DFT results

AlMoNiTi (space group F-43m, cubic)
functional: RPA@r²SCAN
formation energy: -0.19 eV atom⁻¹

PtTa (space group P4/nmm, tetragonal)
functional: PET-OMat-S (machine-learned potential)
formation energy: -0.62 eV atom⁻¹

PtS3Te3Zr2 (space group Cm, monoclinic)
functional: rVV10
formation energy: -0.92 eV atom⁻¹

AuBTi (space group Cmcm, orthorhombic)
functional: BEEF-vdW
electronic density of states near the Fermi level (within about 0.2 eV): 0.413 states/eV per atom

AgZn5 (space group P-62m, hexagonal)
functional: HSE
formation energy: -0.05 eV atom⁻¹

CaCu4P2 (space group R-3m, rhombohedral), +0.5% (0001) biaxial strain
functional: HISS
calculated bandgap: 0.00 eV

CaS2Sr (space group R-3m, rhombohedral)
functional: PET-OMAD-S (machine-learned potential)
V/N: 24.4 Å³/atom

AlNb (space group Pnma, orthorhombic)
functional: HSE
formation energy: -0.34 eV atom⁻¹

HfN2OTi (space group I4mm, tetragonal)
functional: HSE
calculated bandgap: 2.15 eV

C2CuSnZr4 (space group P-6m2, hexagonal)
functional: MACE-MPA-0 (machine-learned potential)
remark: doubtful: the cell is unstable against strain in DFT
c44: 20.04 GPa
polycrystalline Poisson's ratio ν (Hill average): 0.350
polycrystalline longitudinal sound velocity: 5.192 km/s
shear sound speed (polycrystalline): 2.493 km/s
elastic-constant Debye temperature TD: 323.8 K

VF3 (space group Pm-3m)
functional: rSCAN
degree of spin polarisation around EF: 100 %
maximum spin magnetic moment on a single atom: 1.849 Bohr magnetons

C3Ta2WZr (space group R3m, rhombohedral)
functional: PET-OMat-S (machine-learned potential)
c11: 441.7 GPa
c12: 150.6 GPa
c13: 168.2 GPa
c33: 446.0 GPa
c44: -9.05 GPa

yuanjiangite (AuSn), -0.5% [0001] uniaxial strain
functional: r²SCAN
V/N: 22.9 Å³/atom
lab value: unstrained AuSn (P63/mmc): volume = 22.35 Å³/atom (diffraction)

S2Se2SnTi (space group Pm, monoclinic), under 4 GPa pressure
functional: r²SCAN+D3(BJ)
softest optical mode frequency at q = 0 (negative if unstable): 44.58 cm⁻¹

ScGaAlN3 (space group I4mm)
functional: r²SCAN
calculated bandgap: 1.23 eV

PbS2 (space group Fd-3m)
functional: optPBE-vdW
remark: without LO-TO splitting
maximum zone-center phonon frequency (no LO-TO splitting): 256 cm⁻¹

Au2HfMgSi2 (space group P-6m2, hexagonal)
functional: GGA-PBEsol
formation energy: -0.54 eV atom⁻¹

Fe2Ge4IrRuSr2 (space group C222, orthorhombic)
functional: LDA+SOC
electronic density of states near the Fermi level (within about 0.2 eV): 0.847 states/eV per atom
maximum spin magnetic moment on a single atom: 0.911 Bohr magnetons
maximum absolute local orbital moment: 0.019 Bohr magnetons

Ca3SeTe2 (space group P-3m1, trigonal)
functional: LDA
CBM effective mass: 0.37 mₑ

Al3Ta4 (space group P6/mmm, hexagonal)
functional: LDA
electronic density of states near the Fermi level (within about 0.2 eV): 0.821 states/eV per atom

NiP2 (space group Pnnm, orthorhombic)
functional: GGA-PBEsol
total EPC strength λ: 0.163
electron mean free path at room temperature: 18.82 nm

Ga2O3 (space group Pnma, orthorhombic)
functional: HSE
calculated smallest valence-to-conduction band gap at the same k-point: 3.540 eV
lab value: Ga2O3 (β, C2/m): smallest direct gap = 4.9 eV (ARPES)

GaHf2Sb3 (space group P-4m2, tetragonal), under 3 GPa pressure
functional: optB88-vdW
electronic density of states near the Fermi level (within about 0.2 eV): 0.383 states/eV per atom

N6Zn (space group P21/c, monoclinic), +1.5% strain along the [010] axis, no transverse cell relaxation
functional: rVV10
remark: without LO-TO splitting
maximum zone-center phonon frequency (no LO-TO splitting): 2175 cm⁻¹